At the r²SCAN+D3(BJ) level, CuAu-ordered Ga2PAs [P-4m2] (on the lattice of Al2PAs) shows a calculated energy band gap of 1.54 eV. In the lab, unstrained Ga2PAs (alloy, F-43m) shows a band gap of 2.0 eV (300 K).
According to GGA-PBEsol, ordered Ga0.5Al0.5P [F-43m, no. 216] has a calculated density of 3.244 g/cm³, an average nearest-neighbour interatomic distance of 2.361 Å and a length of lattice vector a of 10.91 Å.
At the vdW-DF-C09 level, VSn2Se6 [P-3m1, no. 164] shows a DOS within ~0.2 eV of E_F of 0.379 states/eV per atom, a spin polarization near E_F of 70.49 % and a highest spin moment of any atom of 1.453 Bohr magnetons.
According to LDA, HfMoN2 [P-3m1, no. 164] has an average Fermi velocity of 3.765 10⁵ m/s.
At the LAK level, BiSbAs2O10 [P-1, no. 2] (remark: doubtful: it includes the strain energy of another functional's geometry) shows a ΔE_f of -1.28 eV/atom.
According to revPBE+D3(BJ), InAlP2 [P-4m2] (+0.5% uniaxial strain along [001]) has an E_strain of 0.109 meV atom⁻¹ and a uniaxial stress (+ tensile, − compressive) of 0.356 GPa.
According to RPBE, rocksalt indium nitride [Fm-3m, no. 225] has a DOS within ~0.2 eV of E_F of 0.020 states/eV per atom, an arithmetic mean of the Voigt and Reuss shear moduli of 87.72 GPa, an E_Hill of 219.5 GPa, an elastic stiffness constant C11 of 228.6 GPa, an elastic stiffness constant C12 of 106.2 GPa and an elastic stiffness constant C44 of 111.7 GPa.
According to PBE+D3(BJ), TlGaSSe [P3m1, no. 156] (remark: doubtful: the gap is so narrow that the bands may be inverted) has a hole conductivity effective mass (directional harmonic mean) of 0.280 m_0.
At the GGA-PBE level, Ga2PCl [R3m, no. 160] (remark: doubtful) shows a hole conductivity effective mass (directional harmonic mean) of 1.065 m_0.
According to GGA-PBEsol, ordered Sn0.125Si0.375Ge0.5 [P-43m, no. 215] (under biaxial strain of +2% in the (001) plane) has an atomic volume of 23.4 Å³/atom.
At the GGA-PBEsol level, gallium nitride (GaN) shows an elastic stiffness constant C33 of 381.8 GPa, an elastic stiffness constant C44 of 91.53 GPa, a Poisson's ratio (Voigt–Reuss–Hill average) of 0.261, an empirical Vickers hardness estimate of 16.19 GPa, a longitudinal acoustic velocity (polycrystalline average) of 7.366 km/s and a polycrystalline shear wave velocity of 4.188 km/s. Experimentally, it has a C33 of 398 GPa (wurtzite), a C44 of 105 GPa (wurtzite), a Poisson's ratio of 0.23 (wurtzite), a microindentation hardness of 10.2 GPa (wurtzite), a longitudinal speed of sound of 7.8 km/s (from the single-crystal elastic constants) and a transverse speed of sound of 4.44 km/s (from the single-crystal elastic constants).
According to PBE+D3(BJ), GeSi2O6 [C222] (+2.25% biaxial strain in the (001) plane) has an E_strain of 4.110 meV atom⁻¹ and an avg. in-plane stress (+ = tension) of 2.011 GPa.